Calculated properties

At the r2SCAN level, SrK6O4 (P63mc, No. 186) shows a cell volume per atom of 20.9 Å³/atom.
According to r2SCAN, SnGaCo (C2/m, No. 12) has a cell volume per atom of 16.2 Å³/atom.
According to r2SCAN, ZrBiO4 (Cmmm, No. 65) has a cell volume per atom of 14.1 Å³/atom.
At the r²SCAN+rVV10 level, GaSeBr (Pmn21) shows a cell volume per atom of 27.4 Å³/atom.
At the r²SCAN+rVV10 level, Nb8PtSe20 (C2/m, No. 12) shows a cell volume per atom of 22.6 Å³/atom.
At the r2SCAN level, ZnPt5Sc6 (Immm, No. 71) shows a cell volume per atom of 17.8 Å³/atom.
At the r2SCAN level, NbVGaC (P63mc) shows a cell volume per atom of 13.2 Å³/atom.
At the r2SCAN level, In2AuBaGe (I4mm, No. 107) shows a cell volume per atom of 26.0 Å³/atom.
According to r2SCAN, Zn3La4Si (P4/mmm, No. 123) has a cell volume per atom of 26.4 Å³/atom.
According to r2SCAN, Zn2Pt5Ti (I4/mmm, No. 139) has a cell volume per atom of 14.7 Å³/atom.
At the r²SCAN+U level, CoCu3Cs2F12 (C2/m, No. 12) shows a cell volume per atom of 15.0 Å³/atom.
Measurements on Zn5Sr (Pnma) find a volume of 19.59 Å³/atom (diffraction). According to r2SCAN, Zn5Sr (P6/mmm, No. 191) has a cell volume per atom of 18.2 Å³/atom.
At the r2SCAN level, RuTi4S8 (C2/m, No. 12) shows a cell volume per atom of 17.6 Å³/atom.
According to r²SCAN+U, CuBi3O6 (P21, No. 4) has a cell volume per atom of 15.2 Å³/atom.
According to r2SCAN, AlRhNiMg (F-43m, No. 216) has a cell volume per atom of 13.2 Å³/atom.
At the r2SCAN level, Zn3Ag6Mg (P21/m, No. 11) shows a cell volume per atom of 16.4 Å³/atom.
When Fe3Ge (P63/mmc) is measured, the volume is 12.21 Å³/atom (diffraction). According to r2SCAN, Fe3Ge (I4/mmm) has a cell volume per atom of 12.2 Å³/atom.
According to r2SCAN, Al4GaCu3Sr2 (P-4m2, No. 115) has a cell volume per atom of 19.5 Å³/atom.
At the r²SCAN+rVV10 level, C20H34N2NiO4P2S4 (P-1) shows a cell volume per atom of 10.0 Å³/atom.
At the r2SCAN level, Rh3ZrSc2 (P4/mmm, No. 123) shows a cell volume per atom of 17.0 Å³/atom.
According to r2SCAN, CuRh2V (P4/mmm, No. 123) has a cell volume per atom of 13.1 Å³/atom.
According to r2SCAN, Li3Pb2PaS6 (C2/m) has a cell volume per atom of 22.7 Å³/atom.
According to r2SCAN, InScMnS3 (Pnma, No. 62) has a cell volume per atom of 21.2 Å³/atom.
At the r2SCAN level, Mg3Zn8Ga (R3m) shows a cell volume per atom of 16.1 Å³/atom.
At the r2SCAN level, CuNi2CoSc4 (R-3m, No. 166) shows a cell volume per atom of 15.9 Å³/atom.
At the r²SCAN+rVV10 level, C19H15ClN2O (P-1, No. 2) shows a cell volume per atom of 9.6 Å³/atom.
At the r2SCAN level, Fe5Y2Si4 (Fmmm, No. 69) shows a cell volume per atom of 15.3 Å³/atom.
At the r2SCAN level, Al4V2Sc (I4/mmm, No. 139) shows a cell volume per atom of 16.2 Å³/atom.
According to r²SCAN+rVV10, La4As2PS (P2/m, No. 10) has a cell volume per atom of 27.9 Å³/atom.
According to r2SCAN, ZnIr (P-6m2, No. 187) has a cell volume per atom of 13.8 Å³/atom.
At the r²SCAN+U level, Np2O2BrCl (P4mm, No. 99) shows a cell volume per atom of 19.8 Å³/atom.
At the r2SCAN level, InPtV6 (Pm-3, No. 200) shows a cell volume per atom of 14.6 Å³/atom.